The (011̄5) surface of rhombohedral HfZr in R3̄m was studied in r2SCAN+D4, where its γ_surf equals 1.75 J/m². Within DFT (r2SCAN), cubic SnN₂ in Pa3̄ is found to have an elastic shear modulus of 158 GPa and a modulus of elasticity of 379 GPa. tetragonal CaLa₂Ta₂N₆ in I4/mmm was studied in DFT (r2SCAN), where its r2SCAN electron-phonon coupling constant λ at a doping of 0.05 electrons per atom equals 0.30, its logarithmic moment ω_log of the r2SCAN Eliashberg spectral function at a doping level of 0.05 e⁻/atom equals 25.1 meV, its superconducting critical temperature T_c at an electron doping of 0.05 per atom (anisotropic theory, r2SCAN) equals 0.1 K and its SC transition temperature (r2SCAN, electron-doped, 0.05 e⁻/atom) equals 0.1 K. Within DFT (r2SCAN), Ni3Be3P in R3m is found to have an average volume per atom of 9.8 Å^3/atom. Within r2SCAN+rVV10, tetragonal Ca₄GeSe₅ in I4 is found to have a theoretical bandgap energy of 2.37 eV. The (001) surface of ReRuOs in P21/m was studied in DFT (r2SCAN), where its γ_surf equals 3.09 J/m². Within r2SCAN+U, CuTiO3 in Cc is found to have a density of 5.15 g/cm3 and a ΔE vs. competing phases of 77 meV/atom. Within the Boltzmann equation for a metal (r2SCAN, scaled by Ziman's formula, with PBEsol's spin-orbit correction), AcMg2Si2 in P4/mmm (spin-orbit: if heavy) is found to have a Ziman resistivity ρ_e-ph at T = 77 K (r²SCAN plus SOC correction, if any) of 2.68 uOhm cm. Within Boltzmann equation in PET-MAD, on a structure that the potential relaxed and DFT didn't, with Cu's mass set to 6.9, rhombohedral LiZr₂Rh₂CuSn₂ in R3m (temperature: 300, mass of: Cu, mass: 6.9) is found to have a proportion of lattice thermal conductivity due to intermode tunnelling at room temperature (Boltzmann transport, ML interatomic potential, modified mass for one element) of 9.98 %, a Γ_4ph/Γ_total of heat-carrying modes (300 K, MLIP-based BTE, modified mass for one element) of 12.5 %, a phonon MFP at 50% κ_L accumulation at room temperature from the MLIP-based BTE with the atomic mass of one element modified of 15.5 nm, a phonon BTE thermal conductivity in the a direction at room temperature from an ML potential with a modified mass for one atomic species of 2.66 W/m-K, a b-axis lattice thermal conductivity κ_lat at room temperature with mass substitution on one element (machine-learned interatomic potential, phonon BTE) of 2.66 W/m-K and a MLIP-based κ_ph parallel to c at room temperature from the Peierls–Boltzmann equation, with one element assigned a different atomic mass of 2.57 W/m-K. Within DFT (r2SCAN), tetragonal V₄ReSi₃ in I4/mcm is found to have a Δω = ω(compressed) − ω_0 of the highest Raman-active mode at 1% linear compression of 22.1 cm^-1. Within DFT (r2SCAN), the (331) surface of half-Heusler TiNiPb in F4̄3m (without spin polarization) (remark: may be polar) is found to have a γ_surf of 1.80 J/m². Experiment gives GeS2 (I-42d) a volume of 22.88 Å³/atom (diffraction). 1T-GeS2 in P-3m1 was studied in rev-vdW-DF2, where its average volume per atom equals 19.9 Å^3/atom. Within r2SCAN+rVV10, trigonal Pd₂HfS₆ in P3̄m1 is found to have an average volume per atom of 19.6 Å^3/atom. Within hybrid DFT (HSE06), SmY2Ta3O12 in C2/c (remark: 4f levels left out) is found to have a theoretical bandgap energy of 5.73 eV. Within hybrid DFT (HSE06), monoclinic Na₃Li₃Lu₄O₉ in P2₁/m is found to have an enthalpy of formation of -2.73 eV per atom. monoclinic Ca₂FePdH₆ in C2/m was studied in Boltzmann transport at a constant relaxation time (r2SCAN's bands fitted to HSE06's, with spin-orbit coupling), where its (S²σ)_max for electron doping (CRTA, τ = 10 fs, T = 600 K) equals 31.7 μW/(cm K²), its peak thermoelectric power factor (PF) for electrons along the most favorable axis at 600 K with a constant relaxation time of 10 fs equals 33.8 μW/(cm K²), its p-type power factor maximised over carrier concentration at 600 K for a 10 fs scattering time equals 26.7 μW/(cm K²), its best-axis power factor S²σ at optimal hole doping at 600 K for a relaxation time of 10 fs equals 40.6 μW/(cm K²), its m*_cond (n-type, n = 10²¹ cm⁻³, T = 600 K) equals 0.79 m₀ and its thermopower at 600 K for electron doping of 10²¹ cm⁻³ within the constant scattering time approximation equals -88 μV K⁻¹. Within DFT (r2SCAN), tetragonal ScHfN₂ in P4/mmm is found to have an average volume per atom of 11.4 Å^3/atom. monoclinic MgBeGeSiN₄ in Pc was studied in r2SCAN, of the electrons alone, at long wavelengths, where its optical anisotropy Δn equals 0.020 and its refraction index equals 2.123. tetragonal Ca₃LaIr in P4/mmm was studied in DFT-PBEsol, where its bulk modulus equals 32 GPa. Within DFT (r2SCAN), rhombohedral Lu₂NiB₃C₃Bi in R3 is found to have a bulk modulus of 109 GPa. Experiment gives Ba2ZrTiO6 (alloy, Pm-3m) a band gap of 3.3 eV (diffuse reflectance). Within B3LYP, cubic Ba₂ZrTiO₆ in Fm3̄m is found to have a theoretical bandgap energy of 4.14 eV. trigonal CaSnWO₆ in P312 (wavelength: 193, thickness: 2000, diameter: 80, bias: 5, gap: HSE06, bands: semilocal) was studied in HSE06, with r2SCAN's spin-orbit correction, where its theoretical absorber energy bandgap (E_g) in the photodiode equals 4.06 eV. Within Boltzmann equation in PET-MAD, on a structure that the potential relaxed and DFT didn't, monoclinic Na₂Cd₂Te₃ in C2/c (temperature: 300) is found to have an average κ_L at room temperature (MLIP, BTE) of 0.45 W/m-K, a MLIP-BTE lattice thermal conductivity κ_L in the best-conducting direction at room temperature of 0.53 W/m-K, a lowest directional lattice thermal conductivity at room temperature from the Boltzmann transport equation with a machine-learning interatomic potential of 0.34 W/m-K, a lattice thermal conductivity anisotropy ratio κ_max/κ_min at room temperature (BTE, machine-learned potential) of 1.55, an average lattice thermal conductivity without isotope scattering at room temperature from the Boltzmann transport equation with a machine-learned interatomic potential of 0.45 W/m-K and a mean frequency-normalised phonon linewidth at room temperature from MLIP-based Boltzmann transport of 7.90 %. hexagonal ScTiNbB₆ in P6₃/mmc was studied in DFT (r2SCAN), where its room-temperature resistivity equals 8.0 uOhm cm. Within r2SCAN+rVV10, with independent particles, cubic ScIr₃B in Pm3̄m is found to have an imaginary part of the film's refractive index at 365 nm of 2.94 and an index of refraction of the film at 365 nm of 3.65. Within DFT-PBEsol, hexagonal ScZr₂N₃ in P6₃mc is found to have an elastic shear modulus of 174 GPa and a modulus of elasticity of 422 GPa. tetragonal CsCuO in I4/mmm was studied in PBEsol with ACBN0's U's, where its ⟨U_p⟩ (ACBN0, most electronegative anion) equals 3.1 eV. Within hybrid DFT (HSE06), rhombohedral NaGaGeAs₂ in R3m is found to have a theoretical minimum direct band gap of 0.65 eV. Within DFT (r2SCAN), post-perovskite CaPtO₃ (temperature: 300) is found to have a c-axis lattice thermal conductivity at room temperature from the Boltzmann transport equation with r2SCAN of 21.52 W/m-K. KMgAlAs2 in P2/m was studied in r2SCAN, from the elastic constants, where its longitudinal elastic wave velocity of the polycrystalline aggregate equals 4.89 km/s, its S-wave velocity V_S of the polycrystalline aggregate equals 2.93 km/s and its θ_D from the elastic constants C_ij equals 326 K. The (112̄2) surface of hexagonal Sc₂Hf₃Si₃C in P6₃/mcm was studied in DFT (r2SCAN), where its work function φ equals 3.56 eV. rhombohedral Y₂Si₇O₂ in R3̄m was studied in DFT (r2SCAN), where its enthalpy of formation equals -1.29 eV per atom.